cubic strontium gallate in Fd-3m, no. 227 was studied in r²SCAN, where its ΔHf equals -2.2 eV per atom.

a (101)-oriented tetragonal Pt2Zn surface in I4/mmm, no. 139 was studied in r²SCAN, where its surface energy per unit area equals 1.7 J m⁻².

Within r²SCAN, the point defect He_i in rhombohedral KZr2NiIr3PdAl2SbAs in R3m, no. 160 is found to have a Δμ_tot of the cell upon incorporation of a single He atom of 0.00 μ_B.

monoclinic diindium pentatelluride in C2/m, no. 12 was studied in r²SCAN+rVV10, where its D_calc equals 5.94 g/cm3 and its E_coh equals 2.85 eV per atom.

tetragonal CuBO2 in I-42d, no. 122 was studied in r²SCAN, where its bulk modulus B equals 226 GPa.

Within r²SCAN+D4, orthorhombic germanium difluoride in Pnma, no. 62 is found to have a computed band gap Eg of 4.5 eV.

Within r²SCAN+rVV10, tetragonal LiAgIn2S4 in I-42m, no. 121 is found to have a ΔHf of -0.8 eV per atom.

The neutral point defect Vac_Sb in monoclinic FePt3Sb3As3Te2 in P2_1, no. 4 (Sb-rich limit) was studied in r²SCAN+rVV10, where its formation energy E_f equals 3.3 eV.

Within r²SCAN, a (100)-oriented orthorhombic sodium metasilicate surface in Cmc2_1, no. 36 is found to have a valence band maximum below the vacuum level of 4.8 eV.

K2MgS2 in Ibam was studied in HSE, where its computed minimum direct energy gap equals 4.16 eV.

Within RPBE, a (301)-oriented tetragonal TiPt8 surface in I4/mmm, no. 139 is found to have an E_ads(O) from RPBE of 0.41 eV, an energy of adsorption of CO (GGA-RPBE) of -1.43 eV and a RPBE-calculated ΔE_ads(O) − ΔE_ads(CO) of 1.84 eV.

Within r²SCAN, monoclinic BaAl2HfO6 in C2/c, no. 15 is found to have a ΔHf of -3.5 eV per atom.

a (001)-oriented tetragonal Ba3In2O5Cl2 surface in I4/mmm, no. 139 was studied in r²SCAN, where its surface energy per unit area equals 0.1 J m⁻².

rhombohedral La8SiTe4S3 in R-3m, no. 166 was studied in r²SCAN+rVV10, where its atomic volume equals 30 Å^3/atom.

Within r²SCAN, rhombohedral Zr9Ta3Pd32Al14 in R3m, no. 160 is found to have a D_calc of 9.27 g/cm3, an energy above the lowest-energy combination of other phases of 44 meV per atom, an E_coh of 5.22 eV per atom and a Fermi-level density of states of 0.42 per eV per atom.

triclinic La16AgIn15O48 in P-1, no. 2 was studied in r²SCANh, where its total magnetic moment per atom equals 0.0 μ_B/atom.

Within r²SCAN+rVV10, triclinic MgRu3Os3Al2Si7 in P-1, no. 2 is found to have an atomic volume of 14 Å^3/atom.

tetragonal Fe4BAs2 in I4/mcm, no. 140 (compare: mixture) was studied in RPBE against the same mixture relaxed again, where its E_RPBE(compound) − E_RPBE(competing-phase mixture) equals 77 meV per atom.

Within r²SCAN, a (100)-oriented tetragonal Hf2NbSi2 surface in P4/mbm, no. 127 is found to have an electron work function of 4.0 eV.

hexagonal Ti2Re3Al in P6_3/mmc, no. 194 was studied in r²SCAN, where its total magnetic moment per atom equals 0.0 μ_B/atom.

Within G0W0 with spin-orbit coupling, BaPbO2 in C2/c is found to have a computed band gap Eg of 3.0 eV.

Na2ZnH2Te in Cmc21 was studied in r²SCAN+rVV10, where its atomic volume equals 18 Å^3/atom.

rhombohedral NaTi2(AsO4)3 in R-3c, no. 167 was studied in HSE, where its computed band gap Eg equals 4.3 eV.

tetragonal MgNiSiO4 in P4_122, no. 91 was studied in r²SCAN+U, where its bulk modulus B equals 207 GPa.

Within r²SCANh, K8PdTa7O23F in P4mm is found to have an atomic volume of 13 Å^3/atom.

rhombohedral barium ruthenate in R-3m, no. 166 was studied in r²SCAN, where its D_calc equals 6.76 g/cm3, its energy above the lowest-energy combination of other phases equals 16 meV per atom and its E_coh equals 5.40 eV per atom.

Within GGA-PBEsol, hexagonal Pd6In2B in P6_3mc, no. 186 is found to have a D_calc of 10.93 g/cm3, an energy above the lowest-energy combination of other phases of 18 meV per atom and a Fermi-level density of states of 0.34 per eV per atom.

monoclinic AgMgAlS3 in Cc, no. 9 was studied in HSE, where its computed minimum direct energy gap equals 3.58 eV.

cubic silver(I) telluride in I4_132, no. 214 was studied in HSE, where its computed band gap Eg equals 0.7 eV. In experiments on Ag2Te (P21/c), the band gap is 0.01 eV (absorption derived from THz-to-UV reflectivity).

orthorhombic Sc2Ti11Mo8Pt3B24 in Pmmm, no. 47 (element: Pt) was studied in r²SCAN, where its surface energy of the most stable facet and termination equals 1.61 J m⁻², its work function Φ for the most stable facet and termination equals 4.97 eV and its top-view Pt coverage of the most stable facet equals 82 %.

Within r²SCAN+rVV10, TiS2 in P63/mmc is found to have a ΔHf of -1.4 eV per atom. In the lab, TiS2 (A (low-temperature solid), P-3m1) shows a formation enthalpy of -407.1 kJ/mol (298 K).

monoclinic MgTi2O2(PO4)2 in P2_1/c, no. 14 was studied in r²SCAN+rVV10, where its D_calc equals 3.32 g/cm3, its energy above the lowest-energy combination of other phases equals -9 meV per atom and its E_coh equals 6.11 eV per atom.